Calculated properties

We ran PET-MAD-S 1.6 (machine-learned potential) on TiNb₂MoN₄ [P3m1] (+0.5% (11-20) biaxial strain) and found that its volume is 10.5 Å³/atom.

When TaMo₃ [P4/mmm] is calculated with SevenNet-l3i5 (machine-learned potential), the volume is 16.4 Å³/atom.

When cubic antiperovskite Mn₃ZnC (antiferromagnetic order between adjacent (111) planes) is calculated with GGA-PBE, the volume is 11.3 Å³/atom.

When FeSi [F-43m] is calculated with MACE-MPA-0 (machine-learned potential), the volume is 17.8 Å³/atom.

When Te [C2/m] (pressurized to 0.5 GPa) is calculated with PET-OMat-S (machine-learned potential), the volume is 33.2 Å³/atom. When Te (P3121) at ambient pressure is measured, the volume is 33.94 Å³/atom (diffraction).

When InN (+3% (0001) biaxial strain) is calculated with PW91, the volume is 16.5 Å³/atom. When unstrained InN (P63mc) is measured, the volume is 15.39 Å³/atom (diffraction).

When NbW3Se8 [Pmm2] is calculated with r2SCAN+D3(BJ), the volume is 20.8 Å³/atom.

When Ti₂Ga₂SnGe [P4mm] (+0.5% strain applied along the [110] axis) is calculated with SevenNet-l3i5 (machine-learned potential), the volume is 18.0 Å³/atom.

When Hf₂Ti₃VN₆ [Cm] is calculated with SevenNet-0 (machine-learned potential), the volume is 10.3 Å³/atom.

We ran GGA-PBE on 4H-SiC (+2% (11-20) biaxial strain) and found that its volume is 10.9 Å³/atom. Experiment gives unstrained SiC (R3m) a volume of 10.35 Å³/atom (diffraction).

When ZrTiO4 [Cmmm] (+2.4% biaxial strain in the (001) plane) is calculated with rigid-ion Morse (force field), the volume is 12.0 Å³/atom.

When NbWHf2O8 [Pm] is calculated with GGA-PBEsol, the volume is 12.0 Å³/atom.

When GaAlO₃ [Cm] (-0.75% (100) biaxial strain) is calculated with GGA-PBEsol, the volume is 9.9 Å³/atom.

We ran LDA on AlBNAs [Pmm2] and found that its volume is 11.9 Å³/atom.

We ran SevenNet-l3i5 (machine-learned potential) on Zn6SeSTe4 [P3] and found that its volume is 27.0 Å³/atom.

When YScAlN₃ [Imm2] (pressurized to 4 GPa) is calculated with PET-MAD-S 1.6 (machine-learned potential), the volume is 11.4 Å³/atom.

When NiAg₂Cu₄ [I4mm] is calculated with PET-OMat-S (machine-learned potential), the volume is 13.3 Å³/atom.

When ordered W₀.₈₇₅Mo₀.₁₂₅ [C2/m] (-1.2% (001) biaxial strain) is calculated with GFN1-xTB (tight binding), the volume is 16.9 Å³/atom.

We ran SevenNet-0 (machine-learned potential) on FeCo₂ [C2/m] and found that its volume is 10.7 Å³/atom.

We ran PET-OMAD-S (machine-learned potential) on Sc₂ZrN₂S₂ [P-6m2] and found that its volume is 16.5 Å³/atom.

When TiCrSb₂ [P-3m1] is calculated with PW91 (remark: doubtful), the volume is 21.6 Å³/atom.

When IrPtGeSi [Pm] is calculated with GGA-PBEsol, the volume is 15.3 Å³/atom.

When ordered Sn₀.₇₅Ge₀.₂₅ [P3m1] is calculated with TPSS (remark: doubtful), the volume is 32.8 Å³/atom.

When 4H-Ge is calculated with vdW-DF-cx, the volume is 23.8 Å³/atom. Experiment gives Ge (Fd-3m) a volume of 22.64 Å³/atom (298 K, diffraction).

When CoFe2O4 [Fd-3m] (+1.5% biaxial strain in the (001) plane) is calculated with SevenNet-0 (machine-learned potential), the volume is 11.3 Å³/atom.

When MoMn [R-3m] is calculated with GGA-PBEsol (remark: not the ground state), the volume is 13.2 Å³/atom.

We ran GGA-PBE on CdZnSeTe [P3m1] (-1.5% uniaxial strain along [1-100]) and found that its volume is 29.3 Å³/atom.

When LaNiHgSi [Cmmm] is calculated with r²SCAN, the volume is 20.6 Å³/atom.

When CoZnO₂ [R-3m] (initially C2/m) is calculated with LDA, the volume is 9.0 Å³/atom.

When BeCo2O3 [Imm2] (-2% biaxial strain in the (001) plane) is calculated with SevenNet-l3i5 (machine-learned potential), the volume is 10.4 Å³/atom.

When L12 NbIr₃ (pressurized to 7.5 GPa) is calculated with LDA, the volume is 14.3 Å³/atom. When NbIr3 (Pm-3m) at ambient pressure is measured, the volume is 14.72 Å³/atom (diffraction).

We ran GFN1-xTB (tight binding) on ZrMoS₄ [P-6m2] (remark: doubtful: it relaxed to a cell whose proportions differ from the given one's by over 8%) and found that its volume is 19.5 Å³/atom.